Calculated properties

| crystal | space group | case | functional | result | experiment |
|---|---|---|---|---|---|
| titanium trisulfide(001) | P21/m | - | r2SCAN+D4 | ionization potential 5.57 eV | - |
| Pd5Ge2 | C2/c | - | anisotropic Eliashberg theory in r2SCAN | anisotropic Eliashberg Tc (r2SCAN, with any spin-orbit correction) 0.4 K | - |
| WYC2 | Pnma | - | r²SCAN | spectral bandwidth of optical hyperbolicity 0.00 eV; CIE 1976 a,b chroma 3; L* colour parameter 74.1; a* (redness/greenness) 1; b* (yellowness/blueness) 3; minimum plasma energy over polarizations 2.40 eV | - |
| In2CuPS2 | I-4m2 | - | HSE06 | computed VBM–CBM gap 0.91 eV | - |
| β-lithium phosphate | Pmn21 | - | r²SCAN | V/N 9.6 Å3/atom | volume 9.72 Å³/atom (diffraction) |
| Co2AsTe2 | P63/mmc | - | r2SCAN+rVV10 | V/N 18.9 Å3/atom | - |
| GaCdSbTe | R3m | - | r²SCAN | computed VBM–CBM gap 0.25 eV | - |
| In3Te2Se2 | R-3m | - | r2SCAN+rVV10, from the Fermi surface | average Drude plasma frequency 3.27 eV | - |
| CdMg2Te3 | Imm2 | temperature: 300 | r2SCAN+rVV10 | κph ∥ c (300 K, BTE, r2SCAN) 5.03 W/mK | - |
| Pt2Ac5O12 | C2/m | - | r²SCAN | bulk modulus B0 126 GPa | - |
| CdSiSb2 | I-42d | - | HSE06 with spin-orbit coupling where it matters, over all directions | electron effective mass 0.07 mₑ | - |
| MgCd2ZnSe4 | I-4 | - | HSE06 | computed lowest direct bandgap 2.23 eV | - |
| 2H-silver gallium oxide | - | - | r2SCAN's bands fitted to HSE06's (with spin-orbit coupling) | energy gap Eg of the band structure used, at the HSE06+SOC level 2.05 eV | - |
| BiErO3 | R3c | temperature: 300 | Boltzmann equation in the hybrid HSE06 | mean phonon thermal conductivity at room temperature from Boltzmann transport with the HSE06 hybrid functional 4.58 W/mK; min. principal κL (300 K, BTE, HSE06) 4.40 W/mK; HSE06 Boltzmann-transport lattice thermal conductivity anisotropy (highest/lowest direction) at room temperature 1.06; mean ratio of phonon linewidth to phonon frequency at room temperature from the Boltzmann equation with HSE06 force constants 2.88 %; proportion of lattice thermal conductivity due to interband phonon tunnelling at room temperature (Boltzmann transport, HSE06) 5.32 % | - |
| MgCu2GeSe4 | I-42m | - | r²SCAN | D_calc 4.96 g/cm³; energy above the convex hull of competing phases 18 meV atom⁻¹; E_coh per atom 3.52 eV atom⁻¹ | - |
| IrSc3Si3 | C2/m | - | Meep, on r2SCAN | wire grid polarizer contrast ratio at 365 nm 28.6 dB; 365 nm transmittance as a wire-grid polarizer 65 % | - |